DFT results

compound	symmetry	experimental value	theory	magnetization M [μ_B/atom]
Be1 Ce2 Ir3	R-3m, No. 166	-	r2SCAN	0.14
Cl9 Cs3 Na1 Pu2	P-3m1, No. 164	-	r²SCAN+U	0.00
copper(II) tantalate	Immm, No. 71	-	r²SCAN+U	0.00
Rb2PbU3S8	R3m	-	r²SCAN+rVV10	0.43
In1 Ni3 S2 Sn1	R-3m, No. 166	-	r2SCAN	0.04
Ac2 Cs2 O6 Pu1	C2/m, No. 12	-	r²SCAN+U	0.36
FeV2Se5	Cmcm	-	r²SCAN+rVV10	0.00
Nb2Co2Zn	Immm	-	r2SCAN	0.00
gadolinium oxyselenide	P63/mmc, No. 194	-	r2SCAN	0.00
cuprous hexafluoroantimonate	P-31c, No. 163	-	r2SCAN	0.00
Ca2 F8 Rh1	C2/m, No. 12	-	r2SCAN	0.09
Ba4 Ga1 Pd1	C2/c, No. 15	-	r2SCAN	0.12
Hf3Co2RhGa3	P-62m	-	r2SCAN	0.00
Al4 Au3 Eu2 Si2	Cmmm, No. 65	-	r2SCAN	0.00
Ga1 Ni1 V6	Pm-3, No. 200	-	r2SCAN	0.35
La3YbCu2O8	P4mm	-	r2SCAN	0.00
Cl8 Co2 Sn1 Tl1	R-3, No. 148	-	r²SCAN+U+rVV10	0.00
Co1 Sc6 Te5	C2/m, No. 12	-	r²SCAN+rVV10	0.00
Li2 Ni3 O6	P-1, No. 2	-	r²SCAN+U	0.00
Ac1 Ge1 Mn1 O5	C2/c, No. 15	-	r²SCAN+U	0.00
Br6 Cl1 Np1	C2/m, No. 12	-	r²SCAN+rVV10	0.00
FeCu3	P4/mmm	-	r2SCAN	0.00
Am1 Ba2 O6 Pu1	Fm-3m, No. 225	-	r2SCAN	0.00
Na3Fe2PdO6	C2/m	-	r²SCAN+U	0.00
Cu2 Gd1 O2 Se2 Y1	P4mm, No. 99	-	r2SCAN	0.00
cupric selenite	Pbca, No. 61	CuSeO3 (Pnma): saturation moment per atom 0.14 μB (powder, magnetometry)	r2SCAN	0.00
Li2 O7 Ta2 Yb1	I4/mmm, No. 139	-	r2SCAN	0.01
Br4 Cl3 Se1 Ti3	P3, No. 143	-	r²SCAN+U+rVV10	0.27
Bi1 Co3 Mg1 O8	R-3m, No. 166	-	r²SCAN+U	0.00
K2Cu3As4O12	C2/m	-	r²SCAN+U	0.00
Mn1 Pt9 Zn2	P4/mmm, No. 123	-	r2SCAN	0.34
Al4 Fe1 Mg1	Pmma, No. 51	-	r2SCAN	0.16